DFT results

W2SSe2Te (Cm) by HSE06@PBE -> theoretical VBM–CBM gap 1.25 eV
YNiSn2O7 (Cmme) by PBE+U -> cell volume per atom 12.4 Å^3/atom
4H-germanium, -3% biaxial strain in the (0001) plane by PBEsol -> lowest Γ-point phonon frequency excluding acoustic modes (imaginary reported as negative) 46.12 cm-1
Hf3ZrCAs3 (Amm2) by PBE -> theoretical VBM–CBM gap 0.00 eV
TiZr3O8 (C222) by MACE-MPA-0+D3(BJ) (machine-learned potential) -> cell volume per atom 14.0 Å^3/atom
Ag2BiO3 (Pc), +2.25% shear strain between [100] and [010] by r2SCAN -> electron effective mass 1.80 m_e
Ga2AlN3 (P3m1), +3% biaxial strain in the (0001) plane by GW (G0W0 from PBE) -> theoretical VBM–CBM gap 3.11 eV; vs measured: Ga2AlN3 (alloy, P63mc): band gap = 4.09 eV (film, photoluminescence peak)
Ag3AuI4 (P3m1) by PBE+D3(BJ) -> cell length a 4.400 Å, unit-cell edge length c 14.64 Å, theoretical density 6.954 g cm⁻³, mean nearest-neighbour distance 2.863 Å, smallest first-neighbour distance of silver 2.869 Å, longest Ag–neighbour distance in the first coordination sphere 2.974 Å
In4GaBi5 (R3m), +2.25% biaxial strain in the (0001) plane by PBE (remark: doubtful) -> electronic density of states near the Fermi level (within about 0.2 eV) 0.145 states/eV per atom
Rb2NaSbCl6 (Fm-3m), on the lattice of Rb2CuSbCl6 by PBEsol -> hole effective mass m_h* harmonically averaged over directions 1.811 m_e
wurtzite-stannite MgCu2SiSe4, -1.5% uniaxial strain along [100] by r2SCAN -> cell length a 7.830 Å, lattice parameter b 6.828 Å, unit-cell edge length c 6.532 Å, theoretical density 4.711 g cm⁻³, mean nearest-neighbour distance 2.354 Å, smallest first-neighbour distance of magnesium 2.550 Å; vs measured: MgCu2SiSe4 (Pmn21): a = 7.953, b = 6.797, c = 6.507 Å (single crystal, 293 K, single-crystal X-ray diffraction, on the paper's own axes); unstrained MgCu2SiSe4 (orthorhombic, Pmn21): density = 4.676 g/cm³ (single crystal, calculated from X-ray cell)
Hf3ZrO8 (P-42m) by PBE0 -> theoretical lowest direct band-gap energy E_dir 6.973 eV
MgSiO3 (C2/m), +2.25% uniaxial strain along [010] by r²SCAN+D3(BJ)-ATM -> cell volume per atom 10.0 Å^3/atom; vs measured: unstrained MgSiO3 (Pbca): volume = 10.42 Å³/atom (diffraction)
LaB2C2 (P4/mbm) by PBEsol -> cell length a 5.381 Å, unit-cell edge length c 3.912 Å, theoretical density 5.410 g cm⁻³, mean nearest-neighbour distance 1.787 Å, smallest first-neighbour distance of lanthanum 2.811 Å, longest La–neighbour distance in the first coordination sphere 2.860 Å; vs measured: a = 5.402, c = 3.959 Å (diffraction)
collapsed tetragonal Ca122 (I4/mmm) by PBEsol -> lowest Γ-point phonon frequency excluding acoustic modes (imaginary reported as negative) 157.8 cm-1
MgCu2S2Se (P3m1) by PET-OMAD-S (machine-learned potential) -> C11 95.11 GPa, C12 65.24 GPa, C13 53.19 GPa, C33 107.3 GPa, C44 -1.94 GPa
HfV4C3 (P63/mmc), +1% uniaxial strain along [0001] by r2SCAN -> theoretical VBM–CBM gap 0.00 eV
LuAl3O6 (R3) by r2SCAN -> theoretical lowest direct band-gap energy E_dir 5.976 eV
HfZrTiN3 (P3m1) by r²SCAN+rVV10 (remark: doubtful: it includes the strain energy of another functional's geometry) -> formation energy from the elements -2.04 eV atom⁻¹
NbC (Fm-3m), on the lattice of VC by r2SCAN -> C44 220.4 GPa, Hill-averaged Poisson ratio 0.295, polycrystalline P-wave velocity 11.08 km s⁻¹, shear sound speed (polycrystalline) 5.972 km s⁻¹, θ_D from elastic constants 956.9 K; vs measured: unstrained NbC (NaCl type, Fm-3m): Debye temperature = 761 K (calorimetric); unstrained NbC (fcc, Fm-3m): Poisson's ratio = 0.21
Pb2SnS4 (Ama2) by PBE0@PBE -> theoretical VBM–CBM gap 3.12 eV
Cs2Pb2Cl3Br3 (Pmmm) by SevenNet-0 (machine-learned potential) -> formation energy from the elements -1.51 eV atom⁻¹
WP2 (Cmc21), +2.4% biaxial strain in the (001) plane by PET-MAD-S 1.6 (machine-learned potential) -> cell volume per atom 15.3 Å^3/atom; vs measured: unstrained WP2 (Cmc21): volume = 14.64 Å³/atom (diffraction)
Mg2ScTa (Pmm2), +0.8% biaxial strain in the (001) plane by PET-OMat-S (machine-learned potential) -> cell volume per atom 21.1 Å^3/atom